r2SCAN predicts that GaAl2BAs4 in Pmm2 has an average volume per atom of 20.4 Å^3/atom.

PBEsol gives KNbTe2 in P63/mmc a θ_D^el of 251.1 K.

HSE06 gives SrZnPtO4 in P2/m a calculated band gap of 3.35 eV.

MACE-MPA-0 (machine-learned potential) gives sodium bismuth titanate in Imm2 a wavenumber of the lowest-lying optical phonon at the Brillouin zone centre (negative if imaginary) of -98.91 cm^-1.

r2SCAN gives Cs3RbCu2P2 in Pm (-3.6% biaxial strain parallel to (100), zero out-of-plane strain) a calculated band gap of 0.89 eV.

rSCAN gives Hf2ZrPt in P4/mmm an E_f of -0.59 eV atom⁻¹.

LDA predicts that nickel carbodiimide in R-3m (-4.5% biaxial strain parallel to (0001), zero out-of-plane strain) has a calculated band gap of 0.00 eV.

r2SCAN+D3(BJ) gives GaAl3B2As6 in P3m1 an average volume per atom of 19.5 Å^3/atom.

MACE-MPA-0 (machine-learned potential) gives LuGaO3 in Imma (remark: without LO-TO splitting) a highest phonon wavenumber at q = 0 (without LO–TO splitting) of 670 cm^-1.

PET-OMAD-S+D3(BJ) (machine-learned potential) predicts that orthorhombic silicon disulfide in Ibam has an average volume per atom of 22.2 Å^3/atom. In the lab, it shows a volume of 24.96 Å³/atom (diffraction).

revTPSS predicts that YTi2N3 in I4/mmm (under an applied pressure of 6 GPa) has an average volume per atom of 11.0 Å^3/atom.

r2SCAN+rVV10 predicts that Hf2GeS4Se2 in Cm has a hole eff. mass (directional harmonic avg.) of 0.362 m_0.

LDA predicts that In3GaPSb3 in Amm2 has an average volume per atom of 30.0 Å^3/atom.

LDA predicts that B4PAsSb2 in Pmm2 has an average volume per atom of 14.7 Å^3/atom.

r2SCAN+rVV10 predicts that CoNiB2 in Pmn21 has an average volume per atom of 7.7 Å^3/atom.

HSE06 gives ordered Mg0.5Cd0.5S in R-3m a D_calc of 3.405 g/cm³, an avg. NN distance r_NN of 2.391 Å, a lattice constant a of 3.971 Å, a c of 21.52 Å and a mean Cd-site bond distance (CN = 2) of 2.313 Å.

r2SCAN gives KAg2PS4 in I-42m (remark: doubtful) a wavenumber of the lowest-lying optical phonon at the Brillouin zone centre (negative if imaginary) of 19.69 cm^-1.

PET-MAD-S 1.6 (machine-learned potential) predicts that Pt2CuAl3 in P4/mmm has an average volume per atom of 14.1 Å^3/atom.

N12 predicts that BaInP in P3m1 (remark: doubtful) has a conduction-band effective mass of 1.44 m_0.

TPSS predicts that NaAsTe2 in R3m has an E_f of -0.36 eV atom⁻¹.

r2SCAN predicts that Cs2ZnSnCl6 in Fm-3m has a hole eff. mass (directional harmonic avg.) of 0.629 m_0.

r2SCAN predicts that Y2Sc2Si2N in I4/mmm has an electrical resistivity at 300 K of 107.7 uOhm cm.

PBEsol predicts that CsGaS2-mC16 in C2/c (remark: without LO-TO splitting) has a highest phonon wavenumber at q = 0 (without LO–TO splitting) of 383 cm^-1.

PET-MAD-S 1.6 (machine-learned potential) gives TaWV2Ge2 in P4mm (remark: doubtful: the cell is unstable against strain in DFT) a C44 of 85.47 GPa and a ν (Hill average) of 0.389.

HSE06+D3(BJ) predicts that 1T-HfS2 in P-3m1 (at 1 GPa) has a calculated minimum direct band gap of 2.717 eV.

rev-vdW-DF2 predicts that Cd5ZnSe3STe2 in Cm has an energy of mixing ΔE_mix (reference states: Cd5ZnSe4Te2 and Cd5ZnS4Te2, both in space group Cm) of 1.470 meV atom⁻¹.

HSE03+SOC gives Ta4CoSi in I422 (ε = +1.6% along [110], all other strain components zero) a calculated band gap of 0.00 eV.

PET-OMAD-S (machine-learned potential) predicts that ZrTi4HfN6 in P3m1 has a C44 of 188.0 GPa, a ν (Hill average) of 0.255, an aggregate compressional wave velocity V_P of 7.763 km s⁻¹, an isotropic aggregate V_S of 4.451 km s⁻¹ and a θ_D^el of 681.8 K.

SCAN+rVV10 predicts that B2 VRu in Pm-3m (under biaxial strain of -2% in the (111) plane) has a D(E) averaged from about 0.2 eV below to about 0.2 eV above E_F of 1.410 states/eV per atom, a mean carrier speed at the Fermi energy of 3.378 10⁵ m/s, a strain energy of 11.89 meV atom⁻¹ and a ⟨σ_∥⟩ (tension positive) of -8.253 GPa.

BLYP gives sodium yttrium oxide in P63/mmc (under uniaxial strain of -1% in the [11-20] direction) an average volume per atom of 14.7 Å^3/atom. Experiment gives unstrained NaYO2 (C2/c) a volume of 13.62 Å³/atom (diffraction).

r2SCAN predicts that ZnIn2SiN4 in I-42m has a lattice constant a of 4.714 Å, a c of 9.175 Å, a D_calc of 6.176 g/cm³ and an avg. NN distance r_NN of 1.898 Å.

HSE06 gives GdSnN in P4/nmm a bulk modulus K of 34 GPa.